Simulation summary

Crystal & Space group & System & experiment & Theory & Remark & Result \\
\hline
RuRhAu₂ & I4̄m2 & - & - & r²SCAN & - & frequency of the lowest Γ-point optical mode (negative values denote imaginary frequencies) 125.5 1/cm \\
MgZr₃Pt₂PdAl₂ & Amm2 & - & - & r²SCAN & - & calculated band-gap energy 0.00 eV \\
Sc3S & Cmcm & - & - & PBEsol & - & average DOS within approximately ±0.2 eV of the Fermi level 0.937 states/eV per atom; Hill-averaged shear modulus GH 47.61 GPa; VRH Young's modulus 118.6 GPa; ν_VRH 0.246; isotropic aggregate VP 6.266 km s⁻¹; transverse sound velocity vt of the polycrystalline aggregate 3.638 km s⁻¹ \\
MgTiCu₂Ga₂ & P3̄m1 & on the lattice of MgScCu2Ga2 & - & PBEsol & - & ρ(300 K) 14.7 μΩ-cm \\
Cu₂HgSnS₄ & I4̄2m & +0.75% biaxial strain in the (001) plane & unstrained Cu2HgSnS4 (I-42m): a = 5.582, c = 10.893 Å (powder XRD); unstrained Cu2HgSnS4 (stannite, I-42m): density = 5.646 g/cm³ (300 K, X-ray) & r²SCAN & - & lattice parameter along the a axis 5.629 Å; c lattice constant 10.82 Å; ρ_calc 5.566 g cm⁻³; mean nearest-neighbour distance 2.362 Å; minimum first-shell coordination distance d_min of S 2.313 Å; maximum first-shell bond length around sulfur 2.576 Å \\
ordered Sc₀.₅Al₀.₅N & P3m1 & - & - & OFR2 & - & average volume per atom 12.3 Å^3/atom \\
NiCu₃Al₂ & P3̄m1 & - & - & PET-OMat-S (machine-learned potential) & - & average volume per atom 12.7 Å^3/atom \\
ordered LaP₀.₂₅As₀.₂₅Sb₀.₅ & P2/m & +0.5% uniaxial strain along [001] & - & PBEsol & - & average volume per atom 30.5 Å^3/atom \\
RbNa₂H₃ & Immm & +0.75% uniaxial strain along [001] & - & r²SCAN0 & - & calculated band-gap energy 5.03 eV \\
MoC & Cmcm & at 4 GPa & - & HSE06 & - & average DOS within approximately ±0.2 eV of the Fermi level 0.374 states/eV per atom; mean Fermi velocity ⟨vF⟩ 7.399 10⁵ m/s \\
ZrSn₃S₅Se₃ & R3m & - & - & MACE-MPA-0 (machine-learned potential) & - & formation enthalpy -0.61 eV per atom \\
Cu₃SbSe₄ & P4̄3m & - & - & r²SCAN & - & frequency of the lowest Γ-point optical mode (negative values denote imaginary frequencies) 58.73 1/cm \\
Ga₃B₂As₄Sb & R3m & - & - & PBEsol & - & average volume per atom 19.9 Å^3/atom \\
In₃Sn & Pm3̄m & - & - & r²SCAN & doubtful & average DOS within approximately ±0.2 eV of the Fermi level 0.419 states/eV per atom \\
Os₂S₅ & C2/m & - & - & PBEsol & - & formation enthalpy -0.01 eV per atom \\
chalcopyrite copper gallium ditelluride & - & -0.75% uniaxial strain along [001] & - & HSE06 & - & average volume per atom 27.6 Å^3/atom \\
Al₃BP₄ & Pmm2 & - & - & HSE06 & - & calculated band-gap energy 1.65 eV \\
Nb₂Pd₂LiAg & Amm2 & - & - & r²SCAN+D3(BJ)-ATM & - & calculated band-gap energy 0.00 eV \\
Zr₄CN₃ & Pm3̄m & - & - & r²SCAN & - & average DOS within approximately ±0.2 eV of the Fermi level 0.281 states/eV per atom \\
V2Ir3Si & P4/mmm & - & - & SevenNet-l3i5 (machine-learned potential) & - & bulk elastic modulus 313 GPa \\
MgBi₂Te₄ & R3̄m & +3.6% shear strain between [0001] and [1-100] & - & r²SCAN+D3(BJ) & - & frequency of the lowest Γ-point optical mode (negative values denote imaginary frequencies) 26.16 1/cm \\
lanthanum orthoantimonate & I4₁/a & - & - & r²SCAN & - & formation enthalpy -2.59 eV per atom \\
TiSb₂O₆F₂ & P3̄ & - & - & LDA & - & Hill-averaged shear modulus GH 12.78 GPa; VRH Young's modulus 34.33 GPa; elastic modulus C11 65.52 GPa; elastic modulus C12 27.96 GPa; elastic modulus C13 23.58 GPa \\
GaGe2Sb & I-42d & at 6 GPa & - & r²SCAN & - & average volume per atom 23.9 Å^3/atom \\
Na2InAsI6 & R3 & - & - & r²SCAN & - & orientationally averaged effective hole mass (harmonic average) 0.206 m₀ \\
ordered Ta₀.₅Nb₀.₅Co₅ & C2/m & - & - & PBEsol+SOC & - & average DOS within approximately ±0.4 eV of the Fermi level 1.130 states/eV per atom; highest spin moment of any atom 1.321 μ_B; largest absolute orbital contribution to an atom's magnetic moment 0.063 μ_B \\
BaLaPd₂P₂ & P3̄m1 & at 3 GPa & - & PET-MAD-S 1.6 (machine-learned potential) & without LO-TO splitting & top zone-centre optical mode 248 1/cm \\
Ca₂PdInN & P4/mmm & - & - & HSE06 & - & calculated band-gap energy 0.00 eV \\
AgInSe2 & R-3m & +0.75% biaxial strain in the (11-20) plane & AgInSe2 (α-NaFeO2 type, R-3m): a = 3.947, c = 19.884 Å (300 K, metastable high-pressure phase at 1 bar); unstrained AgInSe2 (chalcopyrite, I-42d): density = 5.8 g/cm³ & r²SCAN & - & lattice parameter along the a axis 3.980 Å; c lattice constant 20.05 Å; ρ_calc 6.943 g cm⁻³; mean nearest-neighbour distance 2.806 Å; minimum first-shell coordination distance d_min of Se 2.782 Å; maximum first-shell bond length around selenium 2.894 Å \\
YCd₂AsO₆ & R3 & - & - & PBEsol & without LO-TO splitting & top zone-centre optical mode 716 1/cm \\
MgAgP & P4/nmm & - & - & TM & - & average volume per atom 17.2 Å^3/atom \\
La₂HfZrO₇ & Cm & - & - & r²SCAN & - & ρ_calc 5.487 g cm⁻³; mean nearest-neighbour distance 2.050 Å; lattice parameter along the a axis 7.156 Å; length of lattice vector b 10.07 Å; c lattice constant 5.637 Å; lattice parameter β (conventional cell) 100.7 ° \\